Computed values

According to PBEsol+DMFT at 600 K, paramagnetic, CsCuF4 [P4/mmm] (double counting: following, kelvin: 600) has a largest long-lived local moment of the paramagnet along a single axis from dynamical mean-field theory of 1.8 μB. At the DFT-HSE06 level, Sr2GdAlO5 [Ima2] shows a calculated minimum direct band gap of 5.61 eV. At the PBEsol+DMFT at 600 K with a fixed double counting, paramagnetic level, NbCo2Zn [Fm-3m] (double counting: fixed, kelvin: 600) shows a calculated paramagnetic-phase band gap from dynamical mean-field theory of 0.0 eV, a DMFT mass enhancement 1/Z of 1.6, a linear specific-heat coefficient γ (DMFT, per f.u.) of 17.5 mJ/(mol K²), a largest long-lived local moment of the paramagnet along a single axis from dynamical mean-field theory of 0.4 μB and a maximum DMFT instantaneous local moment √⟨m_z²⟩ of 1.72 μB. At the DFT-r2SCAN level, double perovskite K2NaAlH6 shows a magnetization M of 0.0 Bohr magnetons per atom. According to r²SCAN+U+rVV10, Fe(OH)3·H2O [Pc] has a formation energy from the elements of -1.2 eV per atom. According to DFT-r2SCAN, ZnMn2F6 [Pbcn] has a calculated density of 4.34 g/cm³, a formation energy with respect to competing phases of 2 meV atom⁻¹ and an energy of cohesion of 4.26 eV per atom. According to DFT-HSE06, Al3CrO6 [R3] has a Heyd–Scuseria–Ernzerhof (HSE06) energy gap Eg of 5.62 eV. At the BEEF-vdW level, CrB-type NbB [Cmcm] shows a V/N of 11 Å³/atom. When it is measured, the volume is 11.39 Å³/atom (diffraction). According to r²SCAN+rVV10, ThUSb2As2 [I4/mmm] has a formation energy from the elements of -0.9 eV per atom. According to PBE linear response, Monte Carlo, Ti2MnFeCo4 [R-3m] (transition: Curie) has a TC from linear-response Jij of 1129 K. According to PBE+U, ilmenite-type MnGeO3 [R-3] has a calculated density of 5.33 g/cm³. In experiments on MnGeO3 (orthopyroxene (enstatite type), Pbca), the density is 4.777 g/cm³ (X-ray lattice constants). At the DFT-r2SCAN level, ScCoBe [Cmcm] shows a magnetization M of 0.3 Bohr magnetons per atom. According to PBE0, BeCO3 [Pna21] has a calculated minimum direct band gap of 8.98 eV, a calculated density of 2.16 g/cm³ and a formation energy with respect to competing phases of 41 meV atom⁻¹. According to DFT-r2SCAN, Rb2NiAs2 [Cmcm] has a formation energy from the elements of -0.5 eV per atom. At the DFT-PBE level, CsW2ReSe3 [P2_1/m] shows a formation energy from the elements of -0.5 eV per atom. According to DFT-r2SCAN, Li2InPb [P4/mmm] has a magnetization M of 0.0 Bohr magnetons per atom. According to r²SCAN+rVV10, Rb5I3BrCl [I4mm] has a V/N of 45 Å³/atom. According to r²SCAN+rVV10, RbTl3Te4 [I422] has a bulk modulus B0 of 23 GPa. At the r²SCAN+rVV10 level, thallium(I) bromide [F-43m] shows a V/N of 50 Å³/atom. In experiments on TlBr (Pm-3m), the volume is 31.52 Å³/atom (diffraction). According to DFT-HSE06, NaZrAsSe [R3m] has a calculated energy gap of 0.8 eV. According to DFT-PBE, ScNbN2 [P6_3/mmc] has a bulk modulus B0 of 263 GPa. According to DFT-r2SCAN, ScZr8Cd [P21/m] has a magnetization M of 0.1 Bohr magnetons per atom. According to DFT-r2SCAN, TiP2Se3S3 [R3] has a V/N of 26 Å³/atom. At the DFT-r2SCAN level, CuCr2Se3Cl [P41] shows a calculated density of 5.19 g/cm³, a formation energy with respect to competing phases of 14 meV atom⁻¹ and an energy of cohesion of 3.66 eV per atom.